Calculated properties

| Compound | Symmetry | System | experiment | Functional | Remark | Result |
|---|---|---|---|---|---|---|
| Sn3GeS3Se5 | Pm | Te substituting for Se (site 1 of 5), 1 in 10 | - | HSE06+D3(BJ) | - | calculated largest spacing between adjacent energy levels near the Fermi level 0.655 eV; calculated HOMO-LUMO gap 0.655 eV |
| CdAl2Te4 | No. 111 | Al_Cd^{0}, simulation box of 28 atoms | - | HSE | - | calculated largest spacing between adjacent energy levels near the Fermi level 2.002 eV; calculated HOMO-LUMO gap 0.000 eV |
| Sr2SbSnAs | No. 2 | - | - | r²SCAN+SOC | - | calculated largest spacing between adjacent energy levels near the Fermi level 0.431 eV; calculated HOMO-LUMO gap 0.431 eV |
| Al6N5P | No. 157 | Ge_P, on 1 of 6 sublattice sites | - | GAM | - | calculated largest spacing between adjacent energy levels near the Fermi level 2.179 eV; calculated HOMO-LUMO gap 0.000 eV |
| MgCrO4 | No. 12 | P_O (site 3 of 5), on 1 of 32 sublattice sites | - | HSE | - | calculated largest spacing between adjacent energy levels near the Fermi level 2.051 eV; calculated HOMO-LUMO gap 2.051 eV; net magnetic moment of the simulation cell (spin only) 3 Bohr magnetons; maximum local spin moment 0.844 Bohr magnetons |
| β-Al2TiO5 | Cmcm | Ru substituting for Al, 1 in 12 | - | HSE | - | calculated largest spacing between adjacent energy levels near the Fermi level 2.406 eV; calculated HOMO-LUMO gap 2.406 eV; net magnetic moment of the simulation cell (spin only) 1 Bohr magnetons; maximum local spin moment 0.682 Bohr magnetons |
| YRhH6 | R-3m | Hf substituting for Y, 1 in 8 | - | TASK | - | calculated largest spacing between adjacent energy levels near the Fermi level 1.508 eV; calculated HOMO-LUMO gap 0.000 eV |
| CsLaPbF6 | P3 | neutral F interstitial, 27-atom cell | - | HSE | - | calculated largest spacing between adjacent energy levels near the Fermi level 4.516 eV; calculated HOMO-LUMO gap 1.554 eV; net magnetic moment of the simulation cell (spin only) 1 Bohr magnetons; maximum local spin moment 0.225 Bohr magnetons |
| Cd4ZnS4Se | No. 8 | - | - | HSE | - | calculated largest spacing between adjacent energy levels near the Fermi level 2.114 eV; calculated HOMO-LUMO gap 2.114 eV |
| In3Al3P4Sb2 | P1 | neutral Sb interstitial, 48-atom cell | - | SOGGA11-X | - | calculated largest spacing between adjacent energy levels near the Fermi level 2.028 eV; calculated HOMO-LUMO gap 2.028 eV; net magnetic moment of the simulation cell (spin only) 1 Bohr magnetons; maximum local spin moment 0.355 Bohr magnetons |
| Sn3Ge2Si7 | No. 156 | P_Si (site 7 of 7), on 1 of 21 sublattice sites | - | HSE | - | calculated largest spacing between adjacent energy levels near the Fermi level 0.507 eV; calculated HOMO-LUMO gap 0.000 eV |
| Mg2Zn4SSe5 | No. 156 | Zn_Mg^{0} (site 1 of 2), simulation box of 48 atoms | - | B3LYP+SOC | - | calculated largest spacing between adjacent energy levels near the Fermi level 2.770 eV; calculated HOMO-LUMO gap 2.770 eV |
| InAl4P5 | No. 8 | Se_P (site 2 of 5), 6.67% Se doping | - | r²SCAN+D3(BJ)-ATM | - | calculated largest spacing between adjacent energy levels near the Fermi level 1.846 eV; calculated HOMO-LUMO gap 0.000 eV |
| Ga5Al2As7 | No. 119 | V_Al^{0}, simulation box of 28 atoms | - | HSE | - | calculated largest spacing between adjacent energy levels near the Fermi level 1.208 eV; calculated HOMO-LUMO gap 0.000 eV |
| Pb3Zn2S5 | Cm | - | - | ωB97X | - | calculated largest spacing between adjacent energy levels near the Fermi level 5.534 eV; calculated HOMO-LUMO gap 5.534 eV |
| beta-Y2Si2O7 | - | Li_Si, on 1 of 6 sublattice sites | - | HSE | - | calculated largest spacing between adjacent energy levels near the Fermi level 3.598 eV; calculated HOMO-LUMO gap 1.351 eV; net magnetic moment of the simulation cell (spin only) 3 Bohr magnetons; maximum local spin moment 0.783 Bohr magnetons |
| MgZn5O6 | P-4m2 | neutral H interstitial, 48-atom cell | - | HSE | - | calculated largest spacing between adjacent energy levels near the Fermi level 2.403 eV; calculated HOMO-LUMO gap 0.000 eV |
| β-As2Te3 | R-3m | - | As2Te3 (monoclinic, C2/m): band gap = 1.0 eV (0 K) | HSE06+D3(BJ) | - | calculated largest spacing between adjacent energy levels near the Fermi level 0.279 eV; calculated HOMO-LUMO gap 0.279 eV |
| InGa7P8 | No. 38 | - | - | DD-r²SCANH | - | calculated largest spacing between adjacent energy levels near the Fermi level 2.330 eV; calculated HOMO-LUMO gap 2.330 eV |
| In3Ga2N5 | No. 44 | O_N (site 3 of 3), on 1 of 15 sublattice sites | - | r²SCAN | - | calculated largest spacing between adjacent energy levels near the Fermi level 0.293 eV; calculated HOMO-LUMO gap 0.000 eV |
| CuC2N3 | No. 63 | - | - | DD-PBE0 | - | calculated largest spacing between adjacent energy levels near the Fermi level 4.034 eV; calculated HOMO-LUMO gap 4.034 eV |
| Al4CO4 | No. 36 | Li_Al (site 2 of 3), on 1 of 24 sublattice sites | - | HISS | - | calculated largest spacing between adjacent energy levels near the Fermi level 3.710 eV; calculated HOMO-LUMO gap 1.944 eV |
| AlB2N3 | P63mc | - | - | MS2 | - | calculated largest spacing between adjacent energy levels near the Fermi level 4.229 eV; calculated HOMO-LUMO gap 4.229 eV |
| CaGa4O7 | No. 15 | Be_Ga (site 2 of 2), on 1 of 8 sublattice sites | - | HSE | doubtful: a hybrid seldom loses a moment, so this one has probably kept a false state from its start | calculated largest spacing between adjacent energy levels near the Fermi level 3.909 eV; calculated HOMO-LUMO gap 0.000 eV; net magnetic moment of the simulation cell (spin only) 0.000 Bohr magnetons; maximum local spin moment 0.267 Bohr magnetons |
| delafossite AgInO2 | - | Sc_Ag, on 1 of 7 sublattice sites | AgInO2 (R-3m): optical gap = 2.1 eV (from a Tauc plot, at an unstated temperature, by diffuse reflectance, on a powder) | N12-SX | - | calculated largest spacing between adjacent energy levels near the Fermi level 1.299 eV; calculated HOMO-LUMO gap 0.438 eV |
| rhombohedral Ba2BiTaO6 | - | - | Ba2BiTaO6 (R-3): band gap = 3.2 eV (film, 40 nm, optical absorption) | r²SCAN | - | calculated largest spacing between adjacent energy levels near the Fermi level 2.912 eV; calculated HOMO-LUMO gap 2.912 eV |
| Cd2SnSiO6 | No. 146 | Ga_Sn, on 1 of 4 sublattice sites | - | DD-RSH-CAM | doubtful: the k-mesh, or the interpolation on it, may be too coarse | calculated largest spacing between adjacent energy levels near the Fermi level 3.214 eV; calculated HOMO-LUMO gap 0.000 eV |
| CdZnO2 | No. 8 | Ga_Cd (site 4 of 4), on 1 of 8 sublattice sites | - | HSE | - | calculated largest spacing between adjacent energy levels near the Fermi level 1.152 eV; calculated HOMO-LUMO gap 0.000 eV |
| akimotoite (MgSiO3) | R-3 | Mn substituting for Si, 1 in 8 | undoped MgSiO3 (enstatite, Pbca): band gap = 8.8 eV (300 K, normal-incidence specular reflectance) | HISS | - | calculated largest spacing between adjacent energy levels near the Fermi level 5.418 eV; calculated HOMO-LUMO gap 5.418 eV; net magnetic moment of the simulation cell (spin only) 3 Bohr magnetons; maximum local spin moment 2.764 Bohr magnetons |
| KAcCl4 | No. 123 | - | - | DD-RSH-CAM | - | calculated largest spacing between adjacent energy levels near the Fermi level 7.814 eV; calculated HOMO-LUMO gap 7.814 eV |
| LaYSiO5 | No. 7 | In_Si (site 1 of 2), on 1 of 4 sublattice sites | - | MGGAC | - | calculated largest spacing between adjacent energy levels near the Fermi level 3.440 eV; calculated HOMO-LUMO gap 1.261 eV |
| Cs3TeO4F | P-43m | - | - | GGA-PBEsol | - | calculated largest spacing between adjacent energy levels near the Fermi level 3.129 eV; calculated HOMO-LUMO gap 3.129 eV |